Computed values

strontium ruthenium boride SrRu2B2 (space group No. 139)
functional: r2SCAN meta-GGA
average volume per atom: 16.8 A^3/atom

zinc nickel cobalt oxide Zn7Ni8CoO16 (space group No. 166)
functional: r²SCAN+U
average volume per atom: 9.4 A^3/atom

Sr-Pd-Ga compound Sr2Pd12Ga7 (space group No. 174)
functional: r2SCAN meta-GGA
average volume per atom: 17.0 A^3/atom

thallium niobium oxide Tl3NbO4 (space group No. 44)
functional: r2SCAN meta-GGA
average volume per atom: 21.4 A^3/atom

Cs2HfS3 (space group Cmcm)
functional: r2SCAN meta-GGA
average volume per atom: 33.7 A^3/atom

TiFe5 (space group F-43m)
functional: r2SCAN meta-GGA
average volume per atom: 12.7 A^3/atom

sodium silver gallium oxide NaAg7Ga8O16 (space group No. 12)
functional: r²SCANh
average volume per atom: 11.9 A^3/atom

tantalum niobium nitride Ta2NbN (space group No. 129)
functional: r2SCAN meta-GGA
average volume per atom: 14.4 A^3/atom

barium oxide Ba3O2 (space group No. 109)
functional: r2SCAN meta-GGA
average volume per atom: 37.2 A^3/atom

Sr23SnNb4O32 (space group Cm)
functional: r2SCAN meta-GGA
average volume per atom: 17.4 A^3/atom

lanthanum nickel silicide LaNi4Si (space group No. 65)
functional: r2SCAN meta-GGA
average volume per atom: 14.1 A^3/atom

scandium telluride ScTe (space group No. 194)
functional: r²SCAN+rVV10
average volume per atom: 25.1 A^3/atom
lab value: volume 24.71 Å³/atom (293 K, diffraction)